First-principles data

According to PBE, orthorhombic TiTaN2 (space group Imm2, orthorhombic) (remark: without LO-TO splitting) has a highest-frequency Γ mode without LO–TO splitting of 639 cm-1.

At the PBE level, a sheet of InGaSe2 (-0.8% uniaxial strain in its plane, at right angles to a shortest lattice vector) (remark: without LO-TO splitting) shows a highest-frequency Γ mode without LO–TO splitting of 262 cm-1.

At the MACE-MPA-0 (machine-learned potential) level, orthorhombic MgBaOS (space group Cmcm, orthorhombic) (remark: without LO-TO splitting) shows a highest-frequency Γ mode without LO–TO splitting of 628 cm-1.

At the PBEsol level, tetragonal AgIn2Sr (space group P4/mmm, tetragonal) (+3% strain applied along the [100] axis) (remark: without LO-TO splitting) shows a highest-frequency Γ mode without LO–TO splitting of 133 cm-1.

At the PBE level, hexagonal dirubidium selenide (Rb2Se) (space group P6_3/mmc, hexagonal) (under 0.5 GPa pressure) (remark: without LO-TO splitting) shows a highest-frequency Γ mode without LO–TO splitting of 122 cm-1.

According to PBE, a two-dimensional structure of Sn2SeS3 (+1.5% in-plane biaxial strain) (remark: without LO-TO splitting) has a highest-frequency Γ mode without LO–TO splitting of 318 cm-1.

According to r2SCAN+rVV10, trigonal SbBAs2 (space group P-3m1, trigonal) (remark: without LO-TO splitting) has a highest-frequency Γ mode without LO–TO splitting of 764 cm-1.

At the r2SCAN+D4 level, rhombohedral BiSbSTe2 (space group R3m, rhombohedral) (remark: without LO-TO splitting) shows a highest-frequency Γ mode without LO–TO splitting of 213 cm-1.

According to PBEsol, cubic strontium boride (SrB6) (space group Pm-3m, cubic) (at the lattice parameters of LaB6) (remark: doubtful: differences from other cells or methods may come from unequal k-meshes, smearings or other settings; without LO-TO splitting) has a highest-frequency Γ mode without LO–TO splitting of 1281 cm-1.

At the PBE level, tetragonal B2NAs (space group P-4m2, tetragonal) (remark: without LO-TO splitting) shows a highest-frequency Γ mode without LO–TO splitting of 829 cm-1.

At the PET-OMAD-S (machine-learned potential) level, InGaP2 (space group P3m1) (remark: without LO-TO splitting) shows a highest-frequency Γ mode without LO–TO splitting of 346 cm-1. Experimentally, InGaP2 (alloy, F-43m) has a highest zone-centre phonon of 372 cm⁻¹ (infrared transmission).

At the Stillinger-Weber (force field) level, Cd2HgS3 (space group Imm2) (-0.75% biaxial strain in the (001) plane) (remark: without LO-TO splitting) shows a highest-frequency Γ mode without LO–TO splitting of 377 cm-1.

According to PBE, Sn2SSe (space group P4/mmm) (-0.8% uniaxial strain along [100]) (remark: without LO-TO splitting) has a highest-frequency Γ mode without LO–TO splitting of 91 cm-1.

At the MACE-MPA-0 (machine-learned potential) level, a two-dimensional structure of ReMoS4 (uniaxial Δa/a0 = +1%, with a the shortest lattice vector) (remark: without LO-TO splitting) shows a highest-frequency Γ mode without LO–TO splitting of 438 cm-1.

At the PBE level, calcite-type magnesium carbonate (+1.2% strain applied along the [11-20] axis) (remark: without LO-TO splitting) shows a highest-frequency Γ mode without LO–TO splitting of 1414 cm-1. Experiment gives unstrained MgCO3 (R-3c) a highest zone-centre phonon of 1446 cm⁻¹ (single crystal, Raman).

According to PBE, cubic BiRbCs2F6 (space group Fm-3m, cubic) (remark: without LO-TO splitting) has a highest-frequency Γ mode without LO–TO splitting of 440 cm-1.

At the PBEsol level, cubic Ru2NbTi (space group Fm-3m, cubic) (remark: without LO-TO splitting) shows a highest-frequency Γ mode without LO–TO splitting of 216 cm-1.

According to r2SCAN+rVV10, Mg2Bi2Te5 (space group P-3m1) (remark: without LO-TO splitting) has a highest-frequency Γ mode without LO–TO splitting of 303 cm-1.

At the SevenNet-l3i5 (machine-learned potential) level, trigonal Zn2SeTe (space group P3m1, trigonal) (+1% strain applied along the [0001] axis) (remark: without LO-TO splitting) shows a highest-frequency Γ mode without LO–TO splitting of 188 cm-1.

According to MACE-MPA-0 (machine-learned potential), cubic tetramanganese nitride (Mn4N) (space group P-43m, cubic) (remark: without LO-TO splitting) has a highest-frequency Γ mode without LO–TO splitting of 607 cm-1.

According to MACE-MPA-0 (machine-learned potential), rhombohedral AlInO3 (space group R3m, rhombohedral) (-0.75% (10-10) biaxial strain) (remark: without LO-TO splitting) has a highest-frequency Γ mode without LO–TO splitting of 631 cm-1.

According to PBEsol, orthorhombic IrRhO4 (space group Cmmm, orthorhombic) (remark: without LO-TO splitting) has a highest-frequency Γ mode without LO–TO splitting of 751 cm-1.

At the LDA level, AlB2-type HfB2 (space group P6/mmm) (+1.6% biaxial strain in the (0001) plane) (remark: without LO-TO splitting) shows a highest-frequency Γ mode without LO–TO splitting of 785 cm-1.

At the PBEsol level, hexagonal Ag2Ba2PSb (space group P-6m2, hexagonal) (remark: without LO-TO splitting) shows a highest-frequency Γ mode without LO–TO splitting of 182 cm-1.